{"compound": "monoclinic ZrSnO4", "space_group": "C2/m", "method": "HSE06", "density [g/cm³]": 5.274, "mean distance to the nearest neighbour [Å]": 1.990, "lattice constant a [Å]": 13.09, "lattice constant b [Å]": 3.972, "lattice constant c [Å]": 6.949, "β of the conventional cell [°]": 107.3}
{"compound": "orthorhombic ScPO4", "space_group": "Cmmm", "method": "WC", "volume [Å³ per atom]": 10, "lab value": "ScPO4 (I41/amd): volume 10.43 Å³/atom (diffraction)"}
{"compound": "tetragonal Ba2SrInC", "space_group": "P4/mmm", "system": "cell parameters taken from Ba2SrInO", "method": "LDA", "density of states within about 0.2 eV of the Fermi level [states/eV per atom]": 1.608}
{"compound": "hexagonal Ti5V", "space_group": "P-62m", "method": "PBEsol", "formation energy [eV per atom]": 0.1}
{"compound": "orthorhombic WPd2", "space_group": "Immm", "method": "PBEsol", "resistivity at 300 K [μΩ cm]": 16}
{"compound": "monoclinic BaZrAsPO8", "space_group": "Cm", "method": "r2SCAN+rVV10", "remark": "doubtful", "mean electron effective mass [electron masses]": 1.70}
{"compound": "rhombohedral CdScAsS", "space_group": "R3m", "method": "r2SCAN", "remark": "without LO-TO splitting", "highest zone-center phonon frequency [cm⁻¹]": 337}
{"compound": "cubic Sr2AuP", "space_group": "Fm-3m", "method": "LDA", "formation energy [eV per atom]": -0.9}
{"compound": "RbKSe", "space_group": "P42/mmc", "method": "r2SCAN", "mean electron effective mass [electron masses]": 0.34}
{"compound": "monoclinic SrPb5Te6", "space_group": "C2/m", "system": "(010) biaxial strain, ε = +4.5%", "method": "r2SCAN", "energy relative to the unstrained cell [meV/atom]": 31.29, "mean in-plane stress, positive in tension [GPa]": 2.931}
{"compound": "hexagonal Mg3Cu2Ag3", "space_group": "P-62m", "method": "r2SCAN", "formation energy [eV per atom]": -0.1}
{"compound": "rhombohedral LiSc2NbO6", "space_group": "R3", "system": "+4.5% biaxial strain parallel to (0001), zero out-of-plane strain", "method": "PBEsol0+SOC", "lowest optical phonon at the zone centre (negative if imaginary) [cm⁻¹]": 137.8}